Simulation summary

Hf2ZrFe4Ge4 (space group C2/m), neutral Zr-on-Hf antisite, 33-atom cell, from the pure elements by r2SCAN (remark: doubtful: the cells may differ in a second way, such as a distortion that only some of them made, so their differences needn't come from the stated change) -> energy of formation -0.44 eV
Pd3V2 (space group #139), Co substituting for Pd (next to 4 Pd and 8 V), substitution level 1/15 by HSEsol -> DOS within ~0.4 eV of EF 0.625 states/eV per atom
Cd3ZnSe3Te (space group Cm) by Stillinger-Weber (force field) -> mean atomic volume 27.8 Å3/atom
PbSn4Se5 (space group C2/m), (100) surface, 12.2 Å film by PBEsol (remark: doubtful: the cells may differ in a second way, such as a distortion that only some of them made, so their differences needn't come from the stated change) -> surface energy σ 0.33 J/m^2
Pd2F5 (space group P-1), Cl substituting for F (site 2 of 3), 1 in 20 by PBEsol -> DOS within ~0.4 eV of EF 0.495 states/eV per atom
AuLaO (space group #166), (11-20) surface plane, 8.1 Å slab by vdW-DF2 -> calculated smallest direct gap 1.258 eV
Al3Ru2 (space group #139), Pt substituting for Ru, substitution level 1/10 by PBEsol -> DOS within ~0.4 eV of EF 0.245 states/eV per atom
AgPdY2 (space group #225) by r2SCAN+rVV10 -> formation energy per atom -0.61 eV per atom
SnAg3 (space group #194), (0001) surface plane, 7.1 Å slab by LDA (remark: doubtful: the k-mesh, or the interpolation on it, may be too coarse) -> DOS within ~0.2 eV of EF 0.344 states/eV per atom
Hg2B23P10As10Sb5 (space group P1), middle pair by r2SCAN+D3(BJ) (remark: doubtful: the cell isn't fully relaxed) -> pair binding energy (negative = bound) -0.796 eV
RuCoNi6Si8 (space group Pm), Al substituting for Si (site 7 of 8), 1 in 16 by r2SCAN+rVV10 -> energy of substitution 0.12 eV
NiCuLaGe2 (space group #129) by PBEsol -> DOS within ~0.2 eV of EF 0.430 states/eV per atom, VRH shear modulus G 61.04 GPa, E_Hill 156.0 GPa, elastic stiffness coefficient c11 205.5 GPa, elastic stiffness coefficient c12 52.60 GPa, elastic stiffness coefficient c13 89.94 GPa
Ga3NPSb (space group #8) by HISS -> calculated band gap Eg 0.00 eV
In2PBi (space group #122), Sn substituting for Bi, substitution level 1/8 by HSE06 (remark: doubtful) -> cell spin magnetic moment 0.250 μB, maximum site-projected spin moment 0.043 μB
CoNi3Cu4 (space group R3m) by EAM (force field) (remark: without LO-TO splitting) -> maximum zone-center phonon frequency (no LO-TO splitting) 304 cm-1
H6InGaN2F6 (space group #8) by PBEsol -> mean atomic volume 9.9 Å3/atom
Co6AgCu7 (space group Amm2), Pt substituting for Co (site 3 of 6), 16.7% Pt by LDA -> DOS within ~0.4 eV of EF 0.800 states/eV per atom, DOS spin polarization near EF -46.12 %, cell spin magnetic moment 7.447 μB, maximum site-projected spin moment 1.534 μB
Zr3HfS6Se2 (space group #10), Lu substituting for Zr (site 3 of 3), substitution level 1/6 by r2SCAN+D3(BJ) -> length of lattice vector a 6.422 Å, cell length b 3.711 Å, c 11.79 Å, average nearest-neighbor distance at the 6-coordinate dopant site 2.667 Å, atomic volume change ΔΩ/Ω0 -0.118 %
In2AgAu6 (space group #136) by vdW-DF-cx (remark: doubtful: it includes the strain energy of another functional's geometry) -> formation energy per atom -0.12 eV per atom
HgCd2Mg3Te6 (space group #8), Zn substituting for Mg (site 1 of 3), substitution level 1/9 by r2SCAN -> calculated max. energy gap near EF 1.402 eV, calculated E_LUMO − E_HOMO 1.402 eV
BiGa2Sr5 (space group #140), Sn substituting for Ga (site 2 of 2), 12.5% Sn substitution by r2SCAN -> length of lattice vector a 8.584 Å, c 15.73 Å, mean dopant–nearest-neighbour distance 2.905 Å, atomic volume change ΔΩ/Ω0 0.730 %
Cr2YbSi2 (space group #139), (100) surface plane, 5.6 Å slab by r2SCAN (remark: 4f moments left out) -> net magnetization 1.41 μB/atom
SnPbS2 (space group #12) by r2SCAN -> shortest interatomic contact 2.878 Å
BaPo (space group Fm-3m), (110) surface, 12.5 Å film by r2SCAN+D4+SOC -> calculated smallest direct gap 0.953 eV
TaSnSSe3, sheet by HISS -> DOS within ~0.4 eV of EF 0.258 states/eV per atom
zero-dimensional perovskite Cs4PbBr6 (space group R-3c), Cu substituting for Pb, 1 in 4 by r2SCAN -> cell spin magnetic moment 1 μB, maximum site-projected spin moment 0.509 μB
WCo2Si2 (space group #139), (100) surface plane, 7.0 Å slab by PBEsol -> surface energy σ 2.58 J/m^2
Heusler InAu2Gd, neutral Au-site vacancy, 32-atom supercell, elemental reference states by PBEsol -> energy of formation 0.96 eV
ordered CdSe0.6Te0.4 (space group #160), (010) surface plane, 6.6 Å slab by HSE06 -> calculated band gap Eg 2.23 eV [observed: CdSe0.6Te0.4 (hexagonal, P63mc): band gap = 1.55 eV (film, optical absorption)]
Hf4Zr2C3N3 (space group Pmm2), neutral Hf vacancy (site 3 of 4), 24-atom cell by HSE03 -> DOS within ~0.4 eV of EF 0.141 states/eV per atom
Fe3Ge (space group #221) by PBEsol -> B0 211 GPa
TaMoS3Se (space group Cm), F substituting for S (site 1 of 3), 1 in 18 by r2SCAN (remark: doubtful: it includes the strain energy of another functional's geometry) -> energy of substitution -2.06 eV